crystal & symmetry & system & method & remark & highest-frequency Γ mode without LO–TO splitting [cm^-1] & measured \\
\hline
ordered Mg$_{0.125}$Cd$_{0.875}$S$_{0.125}$Se$_{0.875}$ & P3m1 & -1.5% biaxial (0001) strain at constant perpendicular cell length & GGA-PBEsol & without LO-TO splitting & 312 & - \\
YIn$_4$N$_5$ & I-4m2 & - & HSE & without LO-TO splitting & 615 & - \\
monoclinic ZrO$_2$ & P2$_1$/c & pressurized to 10 GPa & r²SCAN & without LO-TO splitting & 756 & ZrO2 (monoclinic, P21/c) at ambient pressure: highest zone-centre phonon = 753 cm⁻¹ (powder, Raman spectroscopy) \\
K$_2$RbLaI$_6$ & R3 & - & GGA-PBEsol & without LO-TO splitting & 135 & - \\
Sn$_5$Ge$_4$Si$_3$ & P3m1 & - & r²SCAN & without LO-TO splitting & 368 & - \\
AuMgCu2 & P4/mmm, tetragonal & - & HSE & without LO-TO splitting & 273 & - \\
chalcopyrite CdGeAs2 & I-42d & - & GGA-PBEsol & without LO-TO splitting & 258 & highest zone-centre phonon = 273.7 cm⁻¹ (room-temperature micro-Raman) \\
MgCd5S2Te4 & P3m1 & at 6 GPa & SevenNet-l3i5+D3(BJ) (machine-learned potential) & without LO-TO splitting & 407 & - \\
sphalerite ZnSe & - & - & DFT-LDA & without LO-TO splitting & 219 & highest zone-centre phonon = 205 cm⁻¹ (zinc blende, powder, 300 K, Raman scattering) \\
SnMo3Se2Te6 & P3m1 & - & r2SCAN+rVV10 & without LO-TO splitting & 309 & - \\
delta-AuSn & P63/mmc & +1.2% biaxial strain in the (0001) plane & vdW-DF & without LO-TO splitting & 142 & - \\
Sc$_2$N & R-3m & - & HSE & without LO-TO splitting & 480 & - \\
Zr$_3$SnO$_8$ & P-43m & - & HSE & without LO-TO splitting & 740 & - \\
CaMgPH & R-3m & +2% biaxial (11-20) strain at constant perpendicular cell length & GGA-PBEsol & without LO-TO splitting & 1104 & - \\
ordered In$_{0.4}$Ga$_{0.4}$Al$_{0.2}$P & I-4m2 & - & PET-OMAD-S (machine-learned potential) & without LO-TO splitting & 429 & - \\
B$_2$Al$_4$P$_5$As & P3m1 & - & GGA-PBEsol & without LO-TO splitting & 706 & - \\
FeAlGe & P4/nmm & +2.25% shear strain between [110] and [001] & PET-OMat-S (machine-learned potential) & without LO-TO splitting & 343 & - \\
Pt2Te & P63/mmc & +3% uniaxial strain along [1-100] & CHGNet 0.3.0 (machine-learned potential) & without LO-TO splitting & 160 & - \\
Hf$_2$GaBi$_3$ & P-4m2 & - & PET-OMat-S (machine-learned potential) & without LO-TO splitting & 158 & - \\
ordered Ga$_{0.75}$Al$_{0.25}$As$_{0.25}$Sb$_{0.75}$ & P3m1 & -3% [11-20] uniaxial strain & r²SCAN & without LO-TO splitting & 337 & - \\
BeHg$_3$S$_4$ & I-42m & +1% (001) biaxial strain & GGA-PBEsol & without LO-TO splitting & 497 & - \\
hcp Ru & - & - & DFT-LDA & without LO-TO splitting & 270 & - \\
Fe5Li & P4/mmm & - & HSE & without LO-TO splitting & 362 & - \\
hexagonal perovskite Ba$_5$Ta$_4$O$_{15}$ & - & -0.8% [1-100] uniaxial strain & HSE & without LO-TO splitting & 881 & - \\